DFT results

formula; space group; functional; result; observed
Zn3InAlSe6; R3; GGA-PBEsol; effective mass of electrons 0.13 mₑ; -
MgZn₃Te₄; P4̄m2; GW (G₀W₀@HSE06); calculated band gap 2.87 eV; MgZn3Te4 (alloy, F-43m): band gap = 2.4 eV (UV-vis-NIR transmittance)